{"compound": "Ta3In", "space_group": "P4/mmm", "system": "+1.2% biaxial strain in the (100) plane", "method": "MS2", "calculated band gap [eV]": 0.0}
{"compound": "trigonal InGaSTe", "space_group": "P3m1, no. 156", "method": "rVV10", "calculated band gap [eV]": 0.4}
{"compound": "cubic AlNbO4 (aluminum niobate)", "space_group": "F-43m, no. 216", "method": "HSE06", "calculated band gap [eV]": 6.6}
{"compound": "CaCdF4", "space_group": "P4/mmm", "method": "DD-RSH-CAM", "calculated band gap [eV]": 9.8}
{"compound": "monoclinic RbAsH2", "space_group": "Cm, no. 8", "system": "on the lattice of CsAsH2", "method": "HSE06@PBE", "calculated band gap [eV]": 2.1}
{"compound": "monoclinic MgWSe4", "space_group": "P2/c, no. 13", "method": "PBEsol", "calculated band gap [eV]": 0.0}
{"compound": "cubic Ti3Al (trititanium aluminide)", "space_group": "Pm-3m, no. 221", "system": "on the lattice of Ti3In", "method": "r2SCAN-L", "calculated band gap [eV]": 0.0, "expt.": "unstrained Ti3Al (P63/mmc): band gap = 0 eV (metallic, no gap)"}
{"compound": "orthorhombic LaAl2GaN4", "space_group": "Pmm2, no. 25", "method": "HSE06", "calculated band gap [eV]": 2.0}
{"compound": "tetragonal TiTaGe", "space_group": "I4/mmm, no. 139", "method": "AM05", "calculated band gap [eV]": 0.0}
{"compound": "tetragonal MgAg2SnSe4", "space_group": "I-42m, no. 121", "system": "+0.5% biaxial strain in the (100) plane", "method": "HSEsol", "calculated band gap [eV]": 1.0}
{"compound": "rhombohedral CdSnO3 (cadmium metastannate)", "space_group": "R3c, no. 161", "method": "r2SCAN+rVV10", "calculated band gap [eV]": 1.5, "expt.": "CdSnO3 (perovskite): band gap = 3.0 eV"}
{"compound": "tetragonal Pb2LaNbO6", "space_group": "I4/m, no. 87", "system": "on the lattice of Ba2LaNbO6", "method": "r2SCAN", "calculated band gap [eV]": 2.0}
{"compound": "rhombohedral AlSe (aluminum monoselenide)", "space_group": "R3m, no. 160", "method": "r2SCAN", "calculated band gap [eV]": 1.5}
{"compound": "monoclinic WNb3Si3Ge", "space_group": "Pm, no. 6", "method": "HISS", "calculated band gap [eV]": 0.0}
{"compound": "cubic Mg6SnS8", "space_group": "Fm-3m, no. 225", "method": "TM", "calculated band gap [eV]": 1.6}
{"compound": "trigonal Sb3AlN3P", "space_group": "P3m1, no. 156", "system": "on the lattice of In3AlN3P", "method": "SOGGA", "calculated band gap [eV]": 0.0}
{"compound": "cubic Ba2ScSbO6", "space_group": "Fm-3m, no. 225", "system": "on the lattice of Ba2GaSbO6", "method": "LDA", "calculated band gap [eV]": 4.0, "expt.": "unstrained Ba2ScSbO6 (Fm-3m): band gap = 4.2 eV (powder, diffuse reflectance)"}
{"compound": "tetragonal GaAl2P2Sb", "space_group": "I-4m2, no. 119", "system": "at 4 GPa", "method": "HSE06", "calculated band gap [eV]": 1.5}
{"compound": "trigonal MoTaSnSe6", "space_group": "P3m1, no. 156", "method": "PBEsol+DMFT", "calculated band gap [eV]": 0.0}
{"compound": "CdTe", "space_group": "P42/mnm", "method": "Hartree-Fock", "calculated band gap [eV]": 7.2, "expt.": "CdTe (cubic, F-43m): band gap = 1.45 eV"}
{"compound": "cubic ScAlF6", "space_group": "Fm-3m, no. 225", "system": "on the lattice of YAlF6", "method": "HSE06", "calculated band gap [eV]": 8.3}
{"compound": "trigonal GaAlBP3", "space_group": "P3m1, no. 156", "method": "B1WC", "calculated band gap [eV]": 1.8}
{"compound": "rock-salt CaO", "space_group": "Fm-3m", "system": "at 4 GPa", "method": "HSE06", "calculated band gap [eV]": 5.3, "expt.": "CaO (Fm-3m) at ambient pressure: band gap = 7.03 eV"}
{"compound": "AlRhH6", "space_group": "R-3m", "method": "revTPSS", "calculated band gap [eV]": 0.0}